First-principles data

## MnAlGe in Pmmn, parallel spin configuration
r²SCAN results
remark: doubtful
volume: 14.9 Å³/atom
expt.: MnAlGe (P4/nmm): volume 15.15 Å³/atom (diffraction)

## Sc4GaC2Sb in P-6m2
HSE06 results
volume: 17.5 Å³/atom

## CIN in R3m, pressure: 1 GPa
rVV10 results
volume: 23.0 Å³/atom

## MnNiGa$_4$ in P4/mmm
PET-OMat-S (machine-learned potential) results
volume: 14.9 Å³/atom

## Al5Ga3Sb4As4 in Cm
r²SCAN results
volume: 26.6 Å³/atom

## Sn$_4$NO in I4$_1$md
GGA-PBEsol results
volume: 21.7 Å³/atom

## CsNa$_2$AsSe$_4$ in I-42m
r²SCAN results
volume: 32.3 Å³/atom

## Ce$_2$Li$_2$O$_2$TeS in Imma
MACE-MPA-0 (machine-learned potential) results
volume: 18.8 Å³/atom

## Sc3Ni2Al in P4/mmm
PET-OMat-S (machine-learned potential) results
volume: 17.1 Å³/atom

## TaCr2Mo8 in C2/m
GGA-PBEsol results
volume: 14.8 Å³/atom

## VS2H in R3m, +3% uniaxial strain along [1-100]
HSE06+D3 results
volume: 13.3 Å³/atom

## Sn3SeTe2 in P-3m1, -1% uniaxial strain along [0001]
r²SCAN results
volume: 30.4 Å³/atom

## Fe$_4$Ag$_3$Pt$_2$ in Imm2
EAM (force field) results
volume: 13.8 Å³/atom

## bromoform (CHBr$_3$) in P6$_3$, pressure: 3 GPa
r2SCAN+D3(BJ) results
volume: 19.9 Å³/atom

## wurtzite CdO, B4-type starting model
SevenNet-l3i5 (machine-learned potential) results
volume: 17.1 Å³/atom
expt.: CdO (Fm-3m): volume 12.95 Å³/atom (diffraction)

## Sr$_5$Bi$_2$OSe in P4/mmm
WC results
volume: 31.2 Å³/atom

## CuAuInAlTe$_4$ in I-4, -0.8% equibiaxial strain in (110)
HISS results
volume: 29.6 Å³/atom

## CrVZrN$_3$ in P3m1, +1.5% equibiaxial strain in (0001)
LDA results
volume: 9.4 Å³/atom

## Ca2NbN3 in C2/c, -1% biaxial strain in the (010) plane
r²SCAN results
volume: 15.5 Å³/atom

## CsRbK$_2$Pt$_2$Te$_4$ in C2, +1% equibiaxial strain in (010)
HSE06 results
volume: 35.9 Å³/atom

## UPSe in P4/nmm
PBEsol+U results
volume: 21.2 Å³/atom
expt.: volume 21.30 Å³/atom (diffraction)

## CdAuF5 in P-1
HSE06 results
volume: 17.5 Å³/atom

## Pb$_3$SeTe$_2$ in P-3m1
r2SCAN+rVV10 results
volume: 32.4 Å³/atom

## ScAl2GeNO in R-3m
r²SCAN results
volume: 13.9 Å³/atom

## HfZr5O6 in P-62m
SevenNet-0 (machine-learned potential) results
volume: 12.7 Å³/atom

## EuAgTeF in P4/nmm, +1.5% axial strain in the [110] direction
GGA-PBEsol results
volume: 21.1 Å³/atom

## Fe$_6$PtPdNi$_2$ in P4mm
MACE-MPA-0 (machine-learned potential) results
volume: 12.7 Å³/atom

## Ta$_4$ZnTlC$_2$ in P-6m2
PET-OMAD-S (machine-learned potential) results
volume: 14.7 Å³/atom

## Hf3ZrS6Se2 in C2/m
r2SCAN+rVV10 results
volume: 23.2 Å³/atom

## TaMoFe4 in P-3m1, +2.4% biaxial strain in the (0001) plane
MACE-MPA-0 (machine-learned potential) results
volume: 13.1 Å³/atom

## Rb$_4$In$_4$Po$_3$Te in Cm
r²SCAN results
volume: 41.6 Å³/atom

## PtAgCu$_2$Al$_6$ in P3m1
r²SCAN results
volume: 15.7 Å³/atom